First-principles data

W5Cr3N8 in P3m1, #156, carbon at the nitrogen position (site 1 of 8), 12.5% C doping
functional: HISS
cell spin magnetic moment: 5.999 μ_B
largest on-site spin moment: 2.182 μ_B

TlPtAsO6 in P312, #149
functional: PBEsol
E_form: -0.9 eV atom⁻¹

L12 Pt3In(111) in Pm-3m, #221, t_film = 9.2 Å
functional: HSE06
DOS within ~0.2 eV of E_F: 0.583 states/eV per atom

Ga8Te3Se4S in P1, #1, arsenic at the tellurium position (site 1 of 3), 1 out of 6
functional: HSE06+D3(BJ)
remark: doubtful: it includes the strain energy of another functional's geometry
ΔE_sub: 1.1 eV

BiIn3Sb2Te9 in P1, #1, neutral antisite bismuth on the indium sublattice (site 3 of 3), supercell size: 30 atoms
functional: OFR2
calculated energy of the lowest unoccupied state relative to the highest occupied state: 0.119 eV

Ca2Ag7AuP4 in Pm
functional: r2SCAN
E_form: -0.3 eV atom⁻¹

wurtzite-derived Zn2PN3, lead at the zinc position, 1 out of 12
functional: DD-r2SCANH+SOC
calculated widest band gap in the vicinity of the Fermi level: 3.462 eV
calculated energy of the lowest unoccupied state relative to the highest occupied state: 3.462 eV
observed: undoped Zn2PN3 (Cmc21): band gap 3.8 eV (powder, 295 K, diffuse reflectance)

rock-salt ScN in Fm-3m, Rh substituting for Sc, 1 in 27
functional: r2SCAN50
calculated widest band gap in the vicinity of the Fermi level: 3.870 eV
calculated energy of the lowest unoccupied state relative to the highest occupied state: 3.870 eV
observed: undoped ScN (Fm-3m): band gap 0.9 eV

Ga6P3AsSb2 in P3m1, #156, neutral gallium vacancy (site 1 of 6), 36-atom supercell, elemental reference states
functional: PBEsol+D3(BJ)
remark: doubtful: it includes the strain energy of another functional's geometry
E_form: 2.2 eV

SbS2, selenium at the sulfur position (next to 1 Sb) in a sheet, 1 out of 20
functional: PBEsol
ΔE_sub: 0.1 eV

MnCu2Zn6(010) in C2/m, #12, t_film = 7.6 Å
functional: HSE12
remark: not the ground state
largest on-site spin moment: 4.382 μ_B

InGa3Te2Se2 in Cm, sheet, 1 layer
functional: HSE06+D3
remark: doubtful
electron affinity χ: 4.2 eV

RbK5As2 in P3m1
functional: GW (G₀W₀@r2SCAN)
calculated band gap: 0.7 eV

Sr2Pt2Sn(010) in C2/c, #15, t_film = 8.9 Å
functional: mBEEF
DOS within ~0.2 eV of E_F: 0.494 states/eV per atom

Y2PtAl(110) in P4/mmm, #123, t_film = 12.5 Å
functional: SG4
DOS within ~0.2 eV of E_F: 0.642 states/eV per atom

Zr3TiCo2Ni2Ge4 in Pm, #6
functional: PET-OMat-S (machine-learned potential)
VRH shear modulus G: 75.36 GPa
Hill-averaged Young's modulus: 193.8 GPa
highest Gamma-point phonon wavenumber of the calculated cell: 287.3 cm⁻¹
mixing energy relative to Zr2CoNiGe2 and Ti2CoNiGe2 in the Pmc21 structure: 6.006 meV per atom
Poisson's ratio (Voigt–Reuss–Hill average): 0.285
polycrystalline longitudinal elastic wave velocity v_l: 5.720 km s⁻¹